Simulation summary

At the MACE-MPA-0 (machine-learned potential) level, cubic Ga3In5Pd4 (P-43m, cubic) shows a longitudinal acoustic velocity (polycrystalline average) of 3.426 km s⁻¹, a transverse sound velocity vt of the polycrystalline aggregate of 1.447 km s⁻¹ and a Debye temperature derived from elastic moduli of 176.2 K. At the MACE-MPA-0 (machine-learned potential) level, CsCl-type AlRh shows a longitudinal acoustic velocity (polycrystalline average) of 6.547 km s⁻¹, a transverse sound velocity vt of the polycrystalline aggregate of 3.606 km s⁻¹ and a Debye temperature derived from elastic moduli of 502.4 K. According to MACE-MPA-0 (machine-learned potential), cubic CuMo6Pt (Pm-3, cubic) has a longitudinal acoustic velocity (polycrystalline average) of 6.016 km s⁻¹, a transverse sound velocity vt of the polycrystalline aggregate of 2.699 km s⁻¹ and a Debye temperature derived from elastic moduli of 363.9 K. At the GGA-PBE level, cubic cadmium oxide (Fm-3m, cubic) shows a longitudinal acoustic velocity (polycrystalline average) of 4.846 km s⁻¹, a transverse sound velocity vt of the polycrystalline aggregate of 2.353 km s⁻¹ and a Debye temperature derived from elastic moduli of 330.7 K. When CdO (Fm-3m) is measured, the Debye temperature is 415 K (cubic). At the PET-OMat-S (machine-learned potential) level, cubic NRu3Zn (Pm-3m, cubic) shows a longitudinal acoustic velocity (polycrystalline average) of 6.316 km s⁻¹, a transverse sound velocity vt of the polycrystalline aggregate of 3.445 km s⁻¹ and a Debye temperature derived from elastic moduli of 488.7 K. At the PET-OMat-S (machine-learned potential) level, L12 Co3Ta shows a longitudinal acoustic velocity (polycrystalline average) of 5.581 km s⁻¹, a transverse sound velocity vt of the polycrystalline aggregate of 3.113 km s⁻¹ and a Debye temperature derived from elastic moduli of 450.5 K. According to MACE-MPA-0 (machine-learned potential), cubic AuBiNi2 (Fm-3m, cubic) has a longitudinal acoustic velocity (polycrystalline average) of 3.150 km s⁻¹, a transverse sound velocity vt of the polycrystalline aggregate of 1.125 km s⁻¹ and a Debye temperature derived from elastic moduli of 149.5 K. According to PET-OMat-S (machine-learned potential), cubic BLaRh3 (Pm-3m, cubic) (at a pressure of 4 GPa) has a longitudinal acoustic velocity (polycrystalline average) of 5.414 km s⁻¹, a transverse sound velocity vt of the polycrystalline aggregate of 2.854 km s⁻¹ and a Debye temperature derived from elastic moduli of 382.7 K. According to PET-OMat-S (machine-learned potential), B3 zirconium carbide has a longitudinal acoustic velocity (polycrystalline average) of 6.040 km s⁻¹, a transverse sound velocity vt of the polycrystalline aggregate of 2.820 km s⁻¹ and a Debye temperature derived from elastic moduli of 371.2 K. In experiments on ZrC (Fm-3m), the longitudinal speed of sound is 8.24 km/s (298 K). In experiments on ZrC (NaCl type, Fm-3m), the Debye temperature is 617 K (298 K, diffraction, X-ray Debye-Waller factors). According to LDA, B1 indium nitride has a longitudinal acoustic velocity (polycrystalline average) of 6.239 km s⁻¹, a transverse sound velocity vt of the polycrystalline aggregate of 3.568 km s⁻¹ and a Debye temperature derived from elastic moduli of 509.9 K. When InN (wurtzite, P63mc) is measured, the Debye temperature is 660 K (calorimetric, calorimetry). At the SevenNet-l3i5 (machine-learned potential) level, cubic Ba2O6RuSn (Fm-3m, cubic) shows a longitudinal acoustic velocity (polycrystalline average) of 5.916 km s⁻¹, a transverse sound velocity vt of the polycrystalline aggregate of 3.175 km s⁻¹ and a Debye temperature derived from elastic moduli of 436.3 K. According to PET-OMAD-S (machine-learned potential), antifluorite magnesium silicide has a longitudinal acoustic velocity (polycrystalline average) of 7.261 km s⁻¹, a transverse sound velocity vt of the polycrystalline aggregate of 4.508 km s⁻¹ and a Debye temperature derived from elastic moduli of 535.7 K. Measurements on it find a Debye temperature of 578 K (from elastic constants, from measured elastic constants). At the GGA-PBEsol level, Cu (Fm-3m) (remark: doubtful) shows a longitudinal acoustic velocity (polycrystalline average) of 5.287 km s⁻¹, a transverse sound velocity vt of the polycrystalline aggregate of 2.564 km s⁻¹ and a Debye temperature derived from elastic moduli of 382.6 K. In experiments on it, the longitudinal speed of sound is 5.01 km/s (298 K), the transverse speed of sound is 2243 m/s (polycrystal, unstressed, polarised parallel to later stress axis, EMAR) and the Debye temperature is 343 K (calorimetric, low temperature). According to PET-OMat-S (machine-learned potential), vacancy-ordered double perovskite cesium hexachlorostannate has a longitudinal acoustic velocity (polycrystalline average) of 2.094 km s⁻¹, a transverse sound velocity vt of the polycrystalline aggregate of 1.169 km s⁻¹ and a Debye temperature derived from elastic moduli of 119.0 K. According to EAM (force field), cubic AgAl3 (Pm-3m, cubic) has a longitudinal acoustic velocity (polycrystalline average) of 5.320 km s⁻¹, a transverse sound velocity vt of the polycrystalline aggregate of 2.421 km s⁻¹ and a Debye temperature derived from elastic moduli of 317.9 K. According to SevenNet-0 (machine-learned potential), cubic Ga3N4Sc (Pm-3m, cubic) has a longitudinal acoustic velocity (polycrystalline average) of 7.855 km s⁻¹, a transverse sound velocity vt of the polycrystalline aggregate of 4.431 km s⁻¹ and a Debye temperature derived from elastic moduli of 674.2 K. According to SevenNet-l3i5 (machine-learned potential), Mn2SiO4 (Fd-3m) (remark: not the ground state) has a longitudinal acoustic velocity (polycrystalline average) of 7.265 km s⁻¹, a transverse sound velocity vt of the polycrystalline aggregate of 3.172 km s⁻¹ and a Debye temperature derived from elastic moduli of 478.8 K. When Mn2SiO4 (Pnma) is measured, the Debye temperature is 535 K (300 K, from elastic constants, derived from measured elastic moduli at T). When Mn2SiO4 (olivine, Pnma) is measured, the longitudinal speed of sound is 6.988 km/s (single crystal, 298 K, Hill average of single-crystal constants, resonance) and the transverse speed of sound is 3.636 km/s (single crystal, 298 K, Hill average of single-crystal constants, resonance). According to GGA-PBE, γ′-Ni3Al (Pm-3m) has a longitudinal acoustic velocity (polycrystalline average) of 6.295 km s⁻¹, a transverse sound velocity vt of the polycrystalline aggregate of 3.394 km s⁻¹ and a Debye temperature derived from elastic moduli of 502.1 K. Measurements on it find a Debye temperature of 467 K (Cu3Au type, calorimetric, from fit at 10 to 15 K). According to GGA-PBE, half-Heusler BiLuNi has a longitudinal acoustic velocity (polycrystalline average) of 3.636 km s⁻¹, a transverse sound velocity vt of the polycrystalline aggregate of 2.093 km s⁻¹ and a Debye temperature derived from elastic moduli of 246.0 K. At the MACE-MPA-0 (machine-learned potential) level, cubic BiNiSc (F-43m, cubic) (at the lattice parameters of ScNiSb) shows a longitudinal acoustic velocity (polycrystalline average) of 4.914 km s⁻¹, a transverse sound velocity vt of the polycrystalline aggregate of 2.609 km s⁻¹ and a Debye temperature derived from elastic moduli of 325.2 K. According to PET-OMat-S (machine-learned potential), cubic barium stannate (Pm-3m, cubic) (at the lattice parameters of BaFeO3) has a longitudinal acoustic velocity (polycrystalline average) of 7.096 km s⁻¹, a transverse sound velocity vt of the polycrystalline aggregate of 3.941 km s⁻¹ and a Debye temperature derived from elastic moduli of 554.9 K. In the lab, BaSnO3 (Pm-3m) shows a Debye temperature of 497 K (single crystal, calorimetric, flux-grown, undoped). In the lab, unstrained BaSnO3 (Pm-3m) shows a transverse speed of sound of 3.814 km/s (polycrystal, 95% dense, ultrasonic pulse-echo). In the lab, unstrained BaSnO3 (cubic perovskite, Pm-3m) shows a longitudinal speed of sound of 6150 m/s. According to GGA-PBEsol, wurtzite silver bromide (remark: doubtful) has a longitudinal acoustic velocity (polycrystalline average) of 2.781 km s⁻¹. In experiments on AgBr (Fm-3m), the longitudinal speed of sound is 3.06 km/s (low temperature, LA phonon velocity near zone centre). At the GGA-PBE level, cubic AlGeSc3 (Pm-3m, cubic) shows a longitudinal acoustic velocity (polycrystalline average) of 6.013 km s⁻¹, a transverse sound velocity vt of the polycrystalline aggregate of 3.515 km s⁻¹ and a Debye temperature derived from elastic moduli of 395.6 K. According to PET-OMat-S (machine-learned potential), cubic BaPd2 (Fd-3m, cubic) (at the lattice parameters of CaPd2) has a longitudinal acoustic velocity (polycrystalline average) of 4.588 km s⁻¹, a transverse sound velocity vt of the polycrystalline aggregate of 2.200 km s⁻¹ and a Debye temperature derived from elastic moduli of 274.5 K. At the GGA-PBE level, CuAu-ordered GaInSb2 (remark: doubtful: the run may have ended in a false, metastable or unconverged electronic or spin state) shows a longitudinal acoustic velocity (polycrystalline average) of 3.586 km s⁻¹, a transverse sound velocity vt of the polycrystalline aggregate of 2.002 km s⁻¹ and a Debye temperature derived from elastic moduli of 206.4 K. According to GGA-PBE, cubic Laves phase Au2Pb has a longitudinal acoustic velocity (polycrystalline average) of 2.775 km s⁻¹, a transverse sound velocity vt of the polycrystalline aggregate of 1.199 km s⁻¹ and a Debye temperature derived from elastic moduli of 143.5 K. In the lab, Au2Pb (orthorhombic distorted Laves phase, Pbcn) shows a Debye temperature of 139.6 K (single crystal, calorimetric, specific heat). According to SevenNet-0 (machine-learned potential), cubic MoNb (Pm-3m, cubic) has a longitudinal acoustic velocity (polycrystalline average) of 5.437 km s⁻¹, a transverse sound velocity vt of the polycrystalline aggregate of 1.960 km s⁻¹ and a Debye temperature derived from elastic moduli of 257.7 K. In experiments on Nb0.5Mo0.5 (alloy, bcc, Im-3m), the Debye temperature is 380 K (calorimetric). According to PET-OMAD-S (machine-learned potential), rock salt niobium carbide has a longitudinal acoustic velocity (polycrystalline average) of 7.491 km s⁻¹, a transverse sound velocity vt of the polycrystalline aggregate of 4.117 km s⁻¹ and a Debye temperature derived from elastic moduli of 613.9 K. As measured, it has a Debye temperature of 790 K (calorimetric, T³ term of the low-temperature heat capacity). According to GGA-PBEsol, Ga5P2As2Sb (Imm2) has a longitudinal acoustic velocity (polycrystalline average) of 5.054 km s⁻¹, a transverse sound velocity vt of the polycrystalline aggregate of 2.933 km s⁻¹ and a Debye temperature derived from elastic moduli of 342.4 K. According to PET-OMat-S (machine-learned potential), half-Heusler BiNiY (F-43m, cubic) has a longitudinal acoustic velocity (polycrystalline average) of 4.160 km s⁻¹, a transverse sound velocity vt of the polycrystalline aggregate of 2.437 km s⁻¹ and a Debye temperature derived from elastic moduli of 283.9 K. According to MACE-MPA-0 (machine-learned potential), cubic Hg2Ir2O7 (Fd-3m, cubic) has a longitudinal acoustic velocity (polycrystalline average) of 4.823 km s⁻¹, a transverse sound velocity vt of the polycrystalline aggregate of 2.491 km s⁻¹ and a Debye temperature derived from elastic moduli of 356.0 K. According to GGA-PBE, monoclinic AlGa4InN6 (Cm, monoclinic) has a longitudinal acoustic velocity (polycrystalline average) of 7.140 km s⁻¹, a transverse sound velocity vt of the polycrystalline aggregate of 4.063 km s⁻¹ and a Debye temperature derived from elastic moduli of 584.1 K.